Ge2 Pd1 Sr2 (space group C2/m) / HSE06 / calculated bandgap energy: 0.00 eV
BeHg3S4 (space group P-43m) / HSE06 / calculated bandgap energy: 1.35 eV
(101) MoSi2-type OsAl2 surface, 8.9 Å slab / r2SCAN / calculated bandgap energy: 0.00 eV
Ag1 Pd5 Zn4 (space group P4/mmm) / HSE06 / calculated bandgap energy: 0.00 eV
Cr1 K1 Te2 (space group R-3m) / PBEsol+DMFT / calculated bandgap energy: 0.55 eV
Au1 Mg1 Sr2 (space group P4/mmm) / HSE06 / calculated bandgap energy: 0.00 eV
(001) Ba1 Ni1 Si1 surface (space group Cmce), 15.0 Å slab / r2SCAN / calculated bandgap energy: 0.00 eV
(110) K3 Sb2 surface (space group C2/c), 12.9 Å slab / r2SCAN+rVV10 / calculated bandgap energy: 0.00 eV
Ca1 S1 Se1 Sn1 (space group I-4m2) / MS2 / calculated bandgap energy: 0.00 eV
Ga5PAs2Sb2 (space group I-4m2), (100) surface, 8.2 Å film / HSE06 / calculated bandgap energy: 1.17 eV
(100) Ge2 Si1 Sn3 surface (space group I-4m2), 4.3 Å thick hydrogen-passivated film / HSEsol / calculated bandgap energy: 2.27 eV
Co1 Te2 (space group C2/m) / r2SCAN+rVV10 / calculated bandgap energy: 0.00 eV; vs observed: Co1 Te2 (Pnnm): band gap 0 eV (a metal, no gap)
(11-20) C3 Ta3 W1 surface (space group R3m), 6.1 Å slab / v2-sregTM / calculated bandgap energy: 0.00 eV
KAgF3 (space group Pm-3m) / LDA (VWN) / calculated bandgap energy: 0.00 eV
(110) Ir1 Sr2 surface (space group Fm-3m), 12.6 Å slab / PBEsol / calculated bandgap energy: 0.00 eV
(100) Ni4 Sb2 Y1 surface (space group P4_2/mnm), 3.7 Å slab / HSE06 / calculated bandgap energy: 0.00 eV
(010) Lu1 O6 Sc1 Y2 surface (space group P2_1/c), 10.9 Å slab / r2SCAN / calculated bandgap energy: 3.75 eV
Ca4Au2Ge (space group R-3m) / optB88-vdW / calculated bandgap energy: 0.00 eV
(110) Co1 Ru1 Sc2 surface (space group P4/mmm), 4.4 Å slab / HISS / calculated bandgap energy: 0.00 eV
(100) Ta1 Ti3 surface (space group Imm2), 7.0 Å slab / r2SCAN+D3(BJ)-ATM+SOC / calculated bandgap energy: 0.00 eV; vs observed: bulk Ta1 Ti3 (phase not stated): band gap 0 eV (a metal, no gap)
Sr2SbBr (space group R-3m), (11-20) surface, 9.5 Å film / HSE06 / calculated bandgap energy: 1.46 eV
Ag1 Au3 C4 N4 S4 (space group P1) / HSE06 / calculated bandgap energy: 3.96 eV
(110) As1 In2 Sb1 surface (space group I-42d), 13.4 Å slab / HSE06 / calculated bandgap energy: 1.09 eV; vs observed: InAs0.50Sb0.50 (alloy, zinc blende, F-43m): band gap 0.11 eV (film, 5 K, magneto-infrared transmission)
In3 Ir2 Mg3 Pd1, (10-10) surface slab, ca. 13 Å thick, in the ordered crystal's own setting / HSE06 / calculated bandgap energy: 0.00 eV
(11-20) C2 Hf4 In1 Sb1 surface (space group P-6m2), 8.3 Å slab / LDA / calculated bandgap energy: 0.00 eV
La2Ag2SiSn (space group P3m1), (11-20) surface, 9.3 Å film / WC / calculated bandgap energy: 0.00 eV
Cl1 I1 P1 Sb1 Sr4 (space group P2/m) / DSH / calculated bandgap energy: 2.18 eV
CsRb2MgBr5 (space group Immm), (100) surface, 7.9 Å film / HISS / calculated bandgap energy: 4.51 eV
Cl4 H2 Li1 Rb1 (space group I222) / PBEsol+D3 / calculated bandgap energy: 5.68 eV
Mo3 V4 (space group R-3m) / PBEsol / calculated bandgap energy: 0.00 eV
Cd2 Mg1 S1 Te3 Zn1 (space group Cm) / LDA / calculated bandgap energy: 0.37 eV
Ca1 In2 Pd4, (100) surface slab, thickness: approx. 8 Å, indexing: ordered cell, substitution: Pb for outermost In / r2SCAN / calculated bandgap energy: 0.00 eV